First-principles data

With GGA-PBE, we obtain for ZnSiN2 (space group R-3m) (-2% biaxial strain in the (11-20) plane) a theoretical direct band gap of 2.952 eV.

With GGA-PBEsol, we obtain for Au5Sn (space group R32) (+2.4% uniaxial strain along [0001]) an average volume per atom of 18.0 Å³/atom. In experiments on unstrained Au5Sn (R32), the volume is 17.88 Å³/atom (diffraction).

Calculations on PbSb2O6-type SrSb2O6 (space group P-31m) with GGA-PBEsol yield a volumetric mass density of 5.412 g/cm³, a mean NN distance of 2.066 angstrom, a unit-cell parameter a of 5.304 angstrom, a unit-cell edge length c of 5.378 angstrom and an average Sr-site bond length (6 nearest neighbors) of 2.540 angstrom. In experiments on SrSb2O6 (P-31m), a = 5.272, c = 5.366 Å (294 K, diffraction).

With rigid-ion Morse (force field), we obtain for ordered Mg0.75Zn0.25O (space group P4/mmm) (-2.4% (001) biaxial strain) an average volume per atom of 9.1 Å³/atom.